Simulation summary

Calculations on a neutral Cu vacancy in Y2Ir4CuP3 (P-4m2) (40-atom cell) with r2SCAN yield a density of states within about 0.4 eV of the Fermi level of 0.296 states/eV per atom.
With r2SCAN+rVV10, we obtain for a Ta-for-Hf substitution (TaHf) in BaHfN2 (P4/nmm) (1 in 8) a substitution energy of 1.50 eV.
With r2SCAN, we obtain for ordered Ga0.2Al0.8Sb (I-4m2) a hole mass (harmonic mean over directions) of 0.173 m_e.
Calculations on a neutral Au-on-Pd antisite defect (AuPd) in AuPdRhZr (Pmmm) (32-atom cell, from the pure elements) with MACE-MPA-0 (machine-learned potential) yield a defect formation energy of 0.71 eV.
With LDA+U, we obtain for the (1 1 0) facet of GeO4V (I4_1md) (6.6 Å film) a net moment of 0.17 μB per atom.
Calculations on a Se-for-P substitution (SeP) in ordered Ga0.75Al0.25P (I-42m) (1 in 16) with AM05 yield a calculated widest gap near the Fermi level of 1.305 eV and a calculated gap between filled and empty levels of 0.000 eV.
Calculations on a neutral Cu vacancy (site 3 of 5) in NiCu15 (P-6m2) (48-atom cell) with HSE06 yield a density of states within about 0.4 eV of the Fermi level of 0.251 states/eV per atom.
With PBEsol, we obtain for the neutral N self-interstitial (N_i) in Ga2N4SnZn (Pmm2) (32-atom cell) a net spin moment of the cell of 1.012 μB and a largest spin moment on one atom of 0.206 μB.
Calculations on Te2Zr (C2/m) with optB88-vdW yield a density of states within about 0.2 eV of the Fermi level of 0.321 states/eV per atom.
Calculations on a La-for-Ba substitution (LaBa) in BaCu (R-3m) (1 in 14) with HSE06 yield a density of states within about 0.4 eV of the Fermi level of 0.663 states/eV per atom.
Calculations on the (0 0 1) facet of CrHf2N3 (Immm) (9.2 Å film) with PBEsol yield a surface energy of 2.95 J/m².
Calculations on the (010) surface of Nb2Mo3Si10 (Fmmm) (8.0 Å film) with PET-OMat-S (machine-learned potential) yield a surface energy of 1.97 J/m².
With rVV10, we obtain for a neutral Pt-on-Se antisite defect (PtSe) (next to 1 Pt and 2 Ti) in PtS2Se2Ti (Pm) (24-atom cell, from the pure elements) a defect formation energy of 1.27 eV.
Calculations on Co5Pd3 (P3m1) with MEAM (force field) yield a volume of 12.6 Å³ per atom.
With LDA, we obtain for the (110) surface of Ni4Si (I4/m) (15.3 Å film) a work function of 4.83 eV.
Calculations on a neutral Zr-on-Hf antisite defect (ZrHf) in Hf3NZr (Pm-3m) (35-atom cell) with r2SCAN yield a mean outward shift of the defect site's first shell of neighbours of 0.029 Å and a largest shift of a host atom of 0.030 Å.
With OFR2, we obtain for N6TaZr5 (Pm) a density of states within about 0.4 eV of the Fermi level of 0.322 states/eV per atom.
Calculations on a Br-for-S substitution (BrS) (6-fold site) in La3NOS2 (C2/m) (1 in 8) with SevenNet-l3i5 (machine-learned potential) yield a substitution energy of 0.22 eV.
Calculations on the (1 0 0) facet of AgSb4Sn5 (I4/mmm) (6.0 Å film) with HSE06 yield a calculated band gap of 0.00 eV.
Calculations on the neutral Nb self-interstitial (Nb_i) in C3Nb2VW (R3m) (28-atom cell) with r2SCAN (remark: doubtful: a label or description may not fit the structure that was computed) yield a density of states within about 0.4 eV of the Fermi level of 0.428 states/eV per atom.
With r2SCAN, we obtain for the (1 1 0) facet of Mg4Pt5Ti (P4/mmm) (8.3 Å film) a mean distance to the nearest neighbour of 2.652 Å, a distance between the film's outermost nuclei of 6.805 Å and a shortest distance between two atoms of 2.521 Å.
Calculations on the (11-20) facet of As2La2Rh (P6_3/mmc) (6.4 Å film) with r2SCAN yield a surface energy of 1.23 J/m².
Calculations on a Co-for-Sn substitution (CoSn) in pyrite-type O2Sn (Pa-3) (1 in 8) with TM (remark: doubtful: it includes the strain energy of another functional's geometry) yield a substitution energy of 4.01 eV.
Calculations on a neutral Pd-on-Sc antisite defect (PdSc) in Mg2Pd3Sc3 (P6_3/mcm) (32-atom cell) with OFR2 yield a density of states within about 0.4 eV of the Fermi level of 0.686 states/eV per atom.
Calculations on an In-for-Ga substitution (InGa) in CaGaRh2Si (I4mm) (1 in 5) with SevenNet-0 (machine-learned potential) yield a substitution energy of 0.79 eV.
With HSE06, we obtain for LaO4V (I4_1/a) a volume of 13.4 Å³ per atom. When LaO4V (P21/c) is measured, the volume is 13.91 Å³/atom (diffraction).
Calculations on the (101) surface of PdS (P42/mmc) (12.1 Å film) with HSE06 yield an electron affinity of 5.03 eV.
Calculations on a neutral vacant Ca site (VCa) (9-fold site) in Ca3Cu2Mn2Sb4 (P-3m1) (33-atom cell) with HSE06 yield a density of states within about 0.4 eV of the Fermi level of 0.168 states/eV per atom, a spin polarisation near the Fermi level of -6.69 %, a net spin moment of the cell of 0.435 μB and a largest spin moment on one atom of 4.370 μB.
Calculations on NiRu3Si3Zr2 (Amm2) with PBEsol yield a density of states within about 0.4 eV of the Fermi level of 0.616 states/eV per atom, a shear modulus (Hill average) of 71.66 GPa, a Young's modulus (Hill average) of 193.0 GPa, a Poisson's ratio (Hill average) of 0.347, a longitudinal speed of sound in a polycrystal of 6.198 km/s and a transverse speed of sound in a polycrystal of 3.002 km/s.
Calculations on InAl5As6 (Pm) with TPSS (remark: doubtful: it includes the strain energy of another functional's geometry) yield an energy of formation of -0.43 eV per atom.
With r2SCAN, we obtain for the (0 0 1) facet of Ca8Mg2Rh (C2/m) (20.1 Å film) a mean distance to the nearest neighbour of 3.094 Å, a distance between the film's outermost nuclei of 18.95 Å and a shortest distance between two atoms of 2.735 Å.
With r2SCAN, we obtain for a La-for-Ra substitution (LaRa) in HfO6RaSnSr (F-43m) (1 in 4) (remark: doubtful: the cell's symmetry or starting geometry may have kept it from a lower structure) a lattice constant a of 8.288 Å, a mean distance from the doped site to its 12 nearest neighbours of 2.824 Å and a change in volume per atom of 0.202 %.